KPrSiSe4 in P21 was studied in Meep, on r2SCAN with the gap of HSE06, where its wire-grid polarisation extinction ratio for 193 nm light equals 33.0 dB and its wire-grid polarizer transmittance at 193 nm equals 25 %.

BiRhSe (bismuth rhodium selenide) in P213, #198 was studied in perturbation theory (r2SCAN), where its ε_∞ (AMSET input) equals 27.1.

Measurements on Cu2ZnGeS4 (tetragonal) find a density of 4.3561 g/cm³ (from lattice parameters, X-ray). Within DFT (r2SCAN), kesterite Cu2ZnGeS4 in I-4 is found to have a volumetric mass density of 4.41 g cm⁻³, a decomposition energy ΔE_d (compound minus competing phases) of -6 meV per atom and an energy of cohesion of 3.69 eV atom⁻¹.

Zr2CuGe4 (zirconium copper germanide) in Cmcm, #63 was studied in DFT (r2SCAN), where its shear modulus G equals 82 GPa and its Young's modulus equals 201 GPa.

Within hybrid DFT (HSE06), YAl3N4 (yttrium aluminum nitride) in Cm, #8 is found to have a computed band gap of 3.71 eV.

Within HSEsol, MgCdO2 (magnesium cadmium oxide) in R-3m, #166 is found to have a total (electronic + ionic) dielectric constant of 14.1.

Within r2SCAN with independent particles and HSE06's gap, at long wavelengths, TaO(PO4) in Pnma is found to have a Δn(ω→0) in the IPA of 0.051 and a n(0) (IPA) of 1.79.

Within r2SCAN+rVV10, CdGaSbS in R3m is found to have an atomic volume of 26.8 Å³ per atom.

Cs2SmF5 (cesium samarium fluoride) in Pnma, #62 was studied in r2SCAN+rVV10, where its atomic volume equals 21.2 Å³ per atom.

CdGa4As4Se in R3m, #160 was studied in hybrid DFT (HSE06), where its computed minimum direct energy gap equals 1.11 eV.

Within r2SCAN+rVV10, Ge2TeS in P21/m, #11 is found to have an atomic volume of 24.8 Å³ per atom.

The (001) facet of CuGa2AsS2 in I-4m2, #119 was studied in DFT (r2SCAN), where its IP equals 5.02 eV.

half-Heusler MnCoSb in F-43m, #216 was studied in DFT (r2SCAN), where its atomic volume equals 16.6 Å³ per atom.

Cu3Au-type Zr3In was studied in revTPSS, where its volumetric mass density equals 7.45 g cm⁻³ and its total DOS at the Fermi energy equals 0.68 per eV per atom.

lithium orthotitanate (Li4TiO4) in Cmcm, #63 was studied in r2SCAN, quasi-harmonic to first order, where its mean linear thermal expansion coefficient at 300 K from r2SCAN equals 15.1 ppm/K, its average linear thermal expansion coefficient from 300 to 1000 K calculated with r2SCAN equals 18.9 ppm/K, its Grüneisen γ (300 K, r²SCAN) equals 1.23 and its r2SCAN thermal pressure coefficient at 300 K equals 3.66 MPa/K.

yttrium hafnate pyrochlore was studied in r2SCAN+rVV10, where its shear modulus G equals 104 GPa and its Young's modulus equals 263 GPa.

CsCd4P3 in P4/mmm (temperature: 900, bands: hse06, doping: 19) was studied in Boltzmann transport at a constant relaxation time (r2SCAN's bands fitted to HSE06's, with spin-orbit coupling), where its Seebeck coefficient at 900 K and a hole concentration of 10¹⁹ cm⁻³ in the constant relaxation time approximation equals 489 μV/K, its conductivity effective mass m*_c for 10¹⁹ cm⁻³ p-type doping at 900 K equals 1.02 m_0, its Fermi surface complexity factor at a hole concentration of 10¹⁹ cm⁻³ and 900 K equals 1.8, its peak thermoelectric power factor (PF) for holes at 900 K with a constant relaxation time of 10 fs equals 47.6 μW/(cm K²), its maximum p-type power factor along the best axis at 900 K (τ = 10 fs) equals 69.5 μW/(cm K²) and its best-to-worst-axis S²σ ratio at 900 K, at the hole concentration that maximizes the best-axis S²σ equals 12.2.

The (310) facet of Sc2InS4 (scandium indium sulfide) in Fd-3m, #227 was studied in DFT (r2SCAN), where its E_surf equals 0.47 J/m².

Within DD-RSH-CAM with spin-orbit coupling, Li4GaSbO6 in C2, #5 is found to have a computed band gap of 7.45 eV.

Within r2SCAN+U, gallium vanadate (GaVO4) in Cmcm, #63 (temperature: 300) is found to have a c-axis lattice thermal conductivity at 300 K from the Boltzmann transport equation with r2SCAN+U of 11.05 W/m-K.

the Y-Mg-Cu compound Y3Mg2Cu3 in P63/mcm, #193 was studied in DFT (r2SCAN), where its atomic volume equals 21.3 Å³ per atom.

The (010) surface of Ba2SrTi2O7 in Fmm2 was studied in DFT (r2SCAN), where its E_surf equals 0.41 J/m².

Within hybrid DFT (HSE06), In4AsP3 in Amm2, #38 is found to have a computed minimum direct energy gap of 1.04 eV.

CaY2O4 (calcium yttrium oxide) in Fd-3m, #227 was studied in DFT (r2SCAN), where its E_f equals -3.63 eV atom⁻¹.

Within Boltzmann equation in the hybrid HSE06, CrO2 in Pnma is found to have a coherence fraction κ_C/κ_L at 300 K (HSE06, BTE) of 1.44 % and a mean frequency-normalised phonon linewidth at 300 K from HSE06 Boltzmann transport of 1.16 %.

Within DFT (r2SCAN), the (100) facet of Sc3ReO (scandium rhenium oxide) in C2/m, #12 is found to have a workfunction of 3.46 eV.

Sr3Ga3N5 (strontium gallium nitride) in P-1, #2 was studied in DFT (r2SCAN), where its r2SCAN-BTE κ_l ∥ a at 300 K equals 3.84 W/m-K, its component of the lattice thermal conductivity tensor along b at 300 K (DFT-r2SCAN, BTE) equals 3.48 W/m-K, its κ_L along c at 300 K (r2SCAN-BTE) equals 4.00 W/m-K, its phonon MFP at 50% of cumulative κ_L at 300 K from the Boltzmann transport equation with r2SCAN equals 77.3 nm, its lattice contribution to the thermal conductivity at 300 K (directional average, single isotope per element, r2SCAN + BTE) equals 3.69 W/m-K and its 4-phonon to total scattering rate ratio for heat-carrying modes (phonon BTE, r2SCAN, 300 K) equals 7.3 %.

In the lab, ScPO4 (I41/amd) shows an optical gap of 7.5 eV (powder, exciton peak in VUV luminescence excitation spectrum). Within QSGW with the vertex, zircon-type scandium orthophosphate is found to have a fundamental gap from vertex-corrected quasiparticle self-consistent GW of 8.99 eV and a minimum direct band gap from QSGW with vertex corrections of 9.33 eV.

K3Au3Sb2 in R-3m was studied in DFT (r2SCAN), where its bulk modulus B_0 equals 22 GPa.

the Hg-Bi compound Hg8Bi in I4/mmm, #139 was studied in r2SCAN+rVV10, from the optical spectrum, where its Drude plasma frequency equals 4.93 eV.

the Ni-Zn-Al compound Ni2ZnAl in Fm-3m, #225 was studied in DFT (r2SCAN), where its shear modulus G equals 53 GPa and its Young's modulus equals 144 GPa.

BaSm2CoO5 in Imm2 (temperature: 300) was studied in Boltzmann equation in r2SCAN+U (remark: without scattering by spins), where its r2SCAN+U direction-averaged lattice thermal conductivity κ_L at 300 K equals 2.10 W/m-K, its lowest directional κ_L at 300 K (r2SCAN+U, phonon BTE) equals 1.53 W/m-K and its ratio of κ_ph along the most conductive direction to that along the least conductive (300 K, Boltzmann equation, r²SCAN+U) equals 1.80.